1. In$_4$Ge$_4$Si$_4$AsP$_3$ (#8): DD-RSH-CAM with spin-orbit coupling calculated band gap 1.1 eV
2. half-Heusler HfNiSi: DFT-HSE06 calculated band gap 0.9 eV
3. ScZr2Ir2AgSnSb2 (Imm2): HSEsol calculated band gap 1.1 eV
4. ordered Cd$_{0.5}$Zn$_{0.5}$S (#33): HSE06+D3 calculated band gap 2.8 eV
5. Sc$_4$O$_5$ (#87): DFT-PBEsol calculated band gap 0.0 eV
6. KBaYWO$_6$ (#216): DFT-r2SCAN calculated band gap 3.0 eV
7. AgGe$_2$SbTe$_4$ (#160): r²SCAN+rVV10 calculated band gap 0.2 eV
8. GaTe (I4/mcm): DFT-HSE06 calculated band gap 0.4 eV; vs measured: GaTe (C2/m): band gap 1.65 eV (room-temperature photoluminescence peak)
9. Ba$_4$Lu$_4$HfO$_{12}$ (#147): DFT-HSE06 calculated band gap 5.5 eV
10. K$_4$CuIn$_5$Se$_{10}$ (#2): DFT-HSE06 calculated band gap 2.4 eV
11. SrNiAl3 (I4mm): DFT-r2SCAN calculated band gap 0.0 eV
12. Ba$_2$Zn$_2$BrF$_7$ (#11): DFT-r2SCAN calculated band gap 4.5 eV
13. Gd$_2$W$_2$O$_9$ (#14): DFT-HSE06 calculated band gap 4.7 eV
14. NbGaSi (#43): r²SCAN+D4 calculated band gap 0.0 eV
15. ScTa$_3$S$_6$ (#155): DFT-HSE06 calculated band gap 0.5 eV
16. RhSiSe (P213): DFT-HSE06 calculated band gap 0.0 eV